Computed values

[PET-OMAD-S (machine-learned potential)] β-ZrSi (Cmcm): volume = 17.3 Å³ per atom [measured: volume = 17.49 Å³/atom (diffraction)]
[SevenNet-l3i5+D3(BJ) (machine-learned potential)] Cd2Zn4SeS5 (P1, no. 1): volume = 21.8 Å³ per atom
[HSEsol+SOC] Pb3Ge5 (Amm2), +0.75% biaxial strain in the (010) plane: volume = 28.7 Å³ per atom
[PET-OMAD-S+D3(BJ) (machine-learned potential)] barium copper cadmium sulfide (Ba2Cu2Cd2S5) (C2/m, no. 12), +1% uniaxial strain along [001]: volume = 21.3 Å³ per atom
[WC] Ti6HfAl intermetallic (P-6m2, no. 187): volume = 17.2 Å³ per atom
[r²SCAN] cesium oxide (Fm-3m, no. 225): volume = 31.2 Å³ per atom [measured: Cs2O (R-3m): volume = 33.10 Å³/atom (diffraction)]
[PET-OMat-S (machine-learned potential)] HfNbMo6 intermetallic (P4/mmm, no. 123): volume = 16.6 Å³ per atom
[r²SCAN] scheelite-type CaMoO4 (I41/a): volume = 13.0 Å³ per atom [measured: volume = 12.98 Å³/atom (diffraction)]
[GAM] PtAuSn4 (P4/mmm): volume = 25.9 Å³ per atom
[Stillinger-Weber (force field)] ordered CdSe0.6Te0.4 (Imm2, no. 44): volume = 30.1 Å³ per atom
[HISS] δ-Al3Ni2, -1% uniaxial strain along [11-20]: volume = 13.3 Å³ per atom
[GGA-PBEsol] GaAl2BN4 (I-42m, no. 121), at 6 GPa: volume = 9.1 Å³ per atom
[optB88-vdW] Mo3Rh intermetallic (Immm, no. 71): volume = 15.6 Å³ per atom
[PET-OMAD-S (machine-learned potential)] Ga2S2Te (I4_1md, no. 109), -1.5% uniaxial strain along [100]: volume = 24.8 Å³ per atom
[HSE06] Ca2CuO3 (Immm), -1% biaxial strain in the (100) plane: volume = 12.3 Å³ per atom [measured: unstrained Ca2CuO3 (Immm): volume = 12.56 Å³/atom (diffraction)]
[LDA] magnesium cyanamide (R-3m, no. 166), -2% uniaxial strain along [11-20]: volume = 10.4 Å³ per atom
[vdW-DF-cx] lithium barium silver arsenide (LiBa2AgAs2) (P-6m2, no. 187): volume = 27.1 Å³ per atom
[HSEsol+SOC] TiTaZn4 intermetallic (P4/mmm, no. 123): volume = 14.8 Å³ per atom
[PET-OMAD-S (machine-learned potential)] Mg4IrCu intermetallic (I422, no. 97), at 2.5 GPa: volume = 17.2 Å³ per atom
[GGA-PBEsol] InGa2AlSb4 (Amm2), -2% biaxial strain in the (100) plane: volume = 29.4 Å³ per atom
[HSE06] AlSb3Nb4O16 (P1) (remark: doubtful: the cell isn't fully relaxed): volume = 14.7 Å³ per atom
[r2SCAN+D3(BJ)] VNO5 (P4/nmm, no. 129): volume = 10.2 Å³ per atom
[GGA-PBEsol] GdOH (P4/nmm, no. 129): volume = 11.0 Å³ per atom
[HSE03] titanium arsenide (P6_3/mmc, no. 194): volume = 17.0 Å³ per atom
[SG4] Hf4RhZn intermetallic (P4/mmm, no. 123): volume = 18.6 Å³ per atom
[MACE-MPA-0 (machine-learned potential)] tungsten vanadium carbide (WVC2) (Pmm2, no. 25): volume = 9.8 Å³ per atom
[vdW-DF2] Nb8Au intermetallic (I4/mmm, no. 139): volume = 19.3 Å³ per atom
[GGA-PBEsol] TaPtRhZn (I-4m2): volume = 14.6 Å³ per atom
[LDA] Ag3Au3H4F2 (Cm, no. 8): volume = 12.7 Å³ per atom
[OFR2] scandium hafnium phosphide (Sc2HfP2) (Immm, no. 71): volume = 20.2 Å³ per atom
[PET-OMat-S (machine-learned potential)] La3YGePTe2 (Pm): volume = 30.5 Å³ per atom
[HISS] Ba4Zn4SiGePb2 (Imm2): volume = 30.2 Å³ per atom